compound  symmetry  system  expt.  method  remark  result
Ge3Si3N8  C2  Sb substituting for Ge (site 1 of 2), 1 in 6  -  DFT (PBEsol)  doubtful  M_tot per cell 0.110 μB; highest spin moment of any atom 0.018 μB
InAl2P3(010) slab  Imm2, #44  12.0 Å slab  -  DFT (PBE)  -  CBM depth below vacuum 4.41 eV
SrCaC2O6  Pmc21, #26  -  -  SevenNet-l3i5 (machine-learned potential)  -  E_form -2.29 eV atom⁻¹
In6PAs3Sb2  P3m1, #156  neutral As-on-In antisite defect (site 1 of 6), 36 atoms per supercell, pure elements as reference  -  MACE-MPA-0 (machine-learned potential)  -  formation energy E_f 0.34 eV
GaAlO3  -  thin film exposing the (100) face, ≈12-Å-thick layer with the outermost Al substituted by Sc, indices in the ordered crystal's lattice basis  -  DFT (PBE)  -  ionization potential 6.53 eV
theta-tantalum(III) nitride(11-20) slab  -  8.8 Å slab  -  DFT (PBEsol)  -  surface energy 3.48 J/m²
rock-salt NaF  Fm-3m  -  volume = 12.44 Å³/atom (303 K, diffraction)  SevenNet-l3i5 (machine-learned potential)  -  atomic volume 13.0 A^3/atom
Au2AgSn(001) slab  Cmcm, #63  9.8 Å slab  -  DFT (PBEsol)  -  surface energy 0.66 J/m²
LiGaO2 (lithium metagallate)  I41/amd, #141  (001) slab, 10.7 Å slab  -  DFT-LDA  -  CBM depth below vacuum 4.40 eV
GeSiO4  C2, #5  N substitutional on O (site 2 of 5), site fraction 1/24  -  r2SCAN+rVV10  -  M_tot per cell 1 μB; highest spin moment of any atom 0.543 μB
BaAgO2  -  thin film exposing the (001) face, ≈9-Å-thick layer with the outermost Ba substituted by Mg, indices in the ordered crystal's lattice basis  -  DFT (PBE)  -  ionization potential 5.09 eV
rock-salt indium(II) selenide  -  -  -  PBE+D4  -  DOS within ~0.4 eV of EF 0.452 states/eV per atom
hexagonal tungsten monocarbide  P-6m2, #187  F substitutional on C, site fraction 1/18  -  DFT (PBEsol)  -  substitution energy 1.39 eV
Al4TeSe2S  P3m1, #156  Si substitutional on Al (site 4 of 4), at a (0001) biaxial strain of +0.75% (ordered structure's axes), site fraction 1/16  -  MACE-MPA-0+D3(BJ) (machine-learned potential)  -  substitution energy 0.96 eV
PbSi3C4  P3m1, #156  -  -  HSEsol  -  computed electronic band gap 1.19 eV
Rb2BrI  P4/mmm, #123  neutral H at an interstitial site, 32-atom supercell  -  DFT-LDA  -  M_tot per cell 1 μB; highest spin moment of any atom 0.589 μB
brucite MgH2O2  P-3m1  sheet, 3 layers  -  HSE06@PBE  -  CBM depth below vacuum 0.84 eV
CuGaI4  C2/m  -  -  PBEsol+D3  doubtful: it includes the strain energy of another functional's geometry  E_form -0.58 eV atom⁻¹
MgGeAs2 (magnesium germanium diarsenide)  I-42d, #122  (110) slab, 8.4 Å slab  -  DFT (PBEsol)  -  ionization potential 5.20 eV
NbWSe3Te  P3m1  Sb substituting for Se (site 2 of 3), 1 in 12  -  r2SCAN+D3(BJ)  doubtful: the average over energy may be far from the value at the Fermi level itself, and can even change the other way  DOS within ~0.4 eV of EF 0.406 states/eV per atom
SnGe3Se4  P21/m, #11  two-dimensional crystal, 1L nanosheet  -  DFT-LDA  -  hole effective mass mh* harmonically averaged over directions 0.206 m₀
Ti5AlI2  I4/mmm, #139  two-dimensional crystal, 1L nanosheet  -  PET-OMat-S (machine-learned potential)  doubtful: it includes the strain energy of another functional's geometry  E_form -0.36 eV atom⁻¹
Na2SeO4  Fddd  neutral Se vacancy, 28-atom cell, from the pure elements  -  r2SCAN+rVV10  doubtful: it includes the strain energy of another functional's geometry  formation energy E_f 10.66 eV
HfNbMo2Co4Si4  Pm, #6  -  -  WC  -  computed electronic band gap 0.00 eV